DFT results

| compound | space group | case | method | remark | calculated direct band gap [eV] | expt. |
|---|---|---|---|---|---|---|
| cesium vanadium trioxide (CsVO3) | Pbcm | single point on the r2SCAN geometry | r2SCANh | - | 4.40 | - |
| diamond cubic Si | Fd-3m | on the r2SCAN structure | G₀W₀@r2SCAN | - | 3.39 | smallest direct gap 3.4 eV (298 K, at Γ) |
| Cs3As | P63cm | on the r2SCAN+rVV10 structure | PBE0 | - | 1.32 | - |
| cotunnite-type PbBr2 | Pnma | on the r2SCAN+rVV10 structure | G₀W₀@r2SCAN, plus r2SCAN's shift by spin-orbit coupling | - | 4.13 | band gap 4.1 eV (8 K, two-photon excitation spectroscopy) |
| KAg2SbS3 | P-1 | on the r2SCAN structure | DD-r2SCANH with spin-orbit coupling | - | 2.98 | - |
| c-boron monophosphide | - | single point on the r2SCAN geometry | CAM-B3LYP | - | 7.20 | BP (F-43m): smallest direct gap 4.25 eV (film, photo- and electroreflectance) |
| calomel (mercury monochloride) | - | cell and ions relaxed in r2SCAN+rVV10 | LC-ωPBE | - | 8.84 | - |
| ZnMn2As2 | P-3m1 | single point on the r2SCAN geometry | B3LYP | - | 1.57 | - |
| tetragonal AuCsCl3 perovskite | - | - | HSE06 | - | 1.89 | - |
| zinc-blende AlAs | F-43m | on the r2SCAN structure | PBE0 | - | 3.51 | smallest direct gap 3.01 eV (300 K) |
| CrBr3 | R-3 | - | PBE0 | - | 3.98 | optical gap 1.48 eV (1.6 K, photoluminescence) |
| Nb2Cs3AsSe11 | Cc | cell and ions relaxed in r2SCAN+rVV10 | G₀W₀@r2SCAN | - | 2.50 | - |
| neighborite (sodium magnesium trifluoride) | - | - | vdW-DF3-opt2 | - | 6.92 | - |
| inverse spinel cobalt ferrite | Imma | - | PBE+U | - | 1.40 | - |
| YAP (yttrium monoaluminate) | - | - | HSE06 | - | 7.45 | - |
| Hg3Se2Br2 | C2/m | - | B3LYP | it relaxed far from the starting structure | 2.82 | band gap 2.22 eV (direct) |
| zinc hexathiohypodiphosphate (Zn2P2S6) | C2/m | - | r2SCAN0 | - | 4.62 | - |
| lanthanum calcium oxoborate (Ca4LaO(BO3)3) | Cm | - | BEEF-vdW | - | 4.44 | - |
| cubic MnKCs2F6 | - | - | HSEsol | - | 3.65 | - |
| TaTlS3 | Pnma | - | HSE06 | - | 1.24 | band gap 0.78 eV (chain structure of edge-sharing double octahedra, powder, optical measurement) |
| omeiite (OsAs2) | Pnnm | - | OFR2 | - | 0.94 | - |
| lead tetraborate (PbB4O7) | Pmn21 | - | HSE06, corrected for spin-orbit coupling | - | 5.66 | - |
| bismuth tetrathiophosphate (BiPS4) | Ibca | - | PBE0 | - | 3.16 | - |
| rock-salt calcium monoselenide | Fm-3m | - | vdW-DF2 | - | 3.06 | smallest direct gap 4.9 eV (NaCl structure, 2 K, at X) |
| α-dysprosium sesquisulfide | - | single point on the r2SCAN geometry | B3LYP | 4f levels left out | 2.01 | band gap 1.77 eV (orthorhombic) |
| InYBa2Se5 | Cmc21 | cell and ions relaxed in r2SCAN+rVV10 | G₀W₀@r2SCAN | - | 2.52 | band gap 2.31 eV (powder, diffuse reflectance) |
| columbite-type calcium metaniobate | - | single point on the r2SCAN geometry | G₀W₀@HSE06 | - | 6.29 | - |
| K4GeP4S12 | C2/c | cell and ions relaxed in r2SCAN+rVV10 | CAM-B3LYP | - | 6.02 | - |
| YLF (lithium yttrium tetrafluoride) | - | single point on the r2SCAN geometry | DD-r2SCANH with spin-orbit coupling | - | 13.65 | optical gap 10.5 eV (host band transition energy) |
| In4(P2S6)3 | P21/c | on the r2SCAN+rVV10 structure | B3LYP | it relaxed far from the starting structure | 2.90 | - |
| LBO (LBO) | - | single point on the r2SCAN geometry | DD-RSH-CAM | - | 11.06 | band gap 7.78 eV (298 K, direct) |
| SnGa4S7 | Pc | - | r2SCANh | - | 3.52 | band gap 3.1 eV |